AgRhRu6 in P2/m by r²SCAN → volume 14.0 Å³/atom
Co3Cu in P-6m2, -0.8% biaxial strain in the (0001) plane by GGA-PBEsol → volume 10.5 Å³/atom
YSc2In2N5 in R3m, +0.5% uniaxial strain along [0001] by MACE-MPA-0 (machine-learned potential) → volume 12.8 Å³/atom
Pd3Se2 in Cmcm by GGA-PBEsol → volume 16.8 Å³/atom
Cd4OS3 in Pmn2_1, -1.5% uniaxial strain along [100] by GGA-PBEsol → volume 22.3 Å³/atom
CrN4Ta4W3 in I4mm, +3% biaxial strain in the (001) plane by MACE-MPA-0 (machine-learned potential) → volume 12.5 Å³/atom
Bi2Mn6Ni in P-62m, -2% biaxial strain in the (10-10) plane by GGA-PBEsol → volume 15.9 Å³/atom
CuF4In in P-43m, at 4 GPa by r²SCAN → volume 15.7 Å³/atom
CuV7 in I4/mmm by r²SCAN → volume 13.0 Å³/atom
AgNiRhTi3 in Amm2 by r²SCAN → volume 15.0 Å³/atom
Ga8S3Se5 in P3m1 by rVV10 → volume 24.4 Å³/atom
As3Sr2Zn2 in C2/m, -3.6% biaxial strain in the (001) plane by r²SCAN → volume 22.9 Å³/atom; vs observed: unstrained As3Sr2Zn2 (C2/m): volume = 23.86 Å³/atom (173 K, diffraction)
B12Y in Fm-3m by r²SCAN-L → volume 8.1 Å³/atom; vs observed: volume = 8.11 Å³/atom (diffraction)
FeNiPt6 in P4/mmm, +1.5% biaxial strain in the (001) plane by MACE-MPA-0 (machine-learned potential) → volume 15.0 Å³/atom
AgAl4Cu2 in R-3m, at 4 GPa by GGA-PBEsol → volume 14.2 Å³/atom
Ag2Al6CoRu in P3m1 by HSE → volume 15.8 Å³/atom
HfPtS6V in Cm by r²SCAN+rVV10 → volume 19.8 Å³/atom
BaNiPb2 in Cmcm by r²SCAN → volume 28.3 Å³/atom
Au2CoNb in P4/mmm by HSE (remark: doubtful: the cell isn't fully relaxed) → volume 16.7 Å³/atom
Ga4PAsSb2 in Amm2 by LDA → volume 24.3 Å³/atom
RhPdNi2Ge2 in P4mm, -0.75% uniaxial strain along [100] by r²SCAN → volume 13.2 Å³/atom
Cl6CsHgIn in P312 by r²SCAN → volume 34.6 Å³/atom
Ba3Cu2Mg2Sb4 in P-3m1 by r²SCAN → volume 30.6 Å³/atom
Cs2F5Mn in P4/mmm by GGA-PBEsol (remark: not the ground state) → volume 21.1 Å³/atom
Al2MoTi3 in P4/mmm by PET-MAD-S 1.6 (machine-learned potential) → volume 16.1 Å³/atom
SSe3Sn2 in Pmm2 by r²SCAN+rVV10 → volume 26.2 Å³/atom
NiPt5 in P4/mmm by LDA (remark: doubtful) → volume 14.0 Å³/atom
Au5W in Cmmm by GGA-PBEsol → volume 16.8 Å³/atom
chalcopyrite CdGeP2 in I-42d, +3% biaxial strain in the (001) plane by r²SCAN → volume 23.0 Å³/atom; vs observed: unstrained CdGeP2 (I-42d): volume = 22.15 Å³/atom (diffraction)
PtMo2Se2Te4 in P-6m2, -2% biaxial strain in the (0001) plane by rev-vdW-DF2 → volume 24.4 Å³/atom
C10H4Cl4N2O2 in C2/c, at 1.5 GPa by MACE-MPA-0+D3(BJ) (machine-learned potential) → volume 12.7 Å³/atom; vs observed: C10H4Cl4N2O2 (C2/c) at ambient pressure: volume = 13.57 Å³/atom (173 K, diffraction)
InN4Sc3 in R3m, +2.4% biaxial strain in the (0001) plane by GGA-PBEsol → volume 14.9 Å³/atom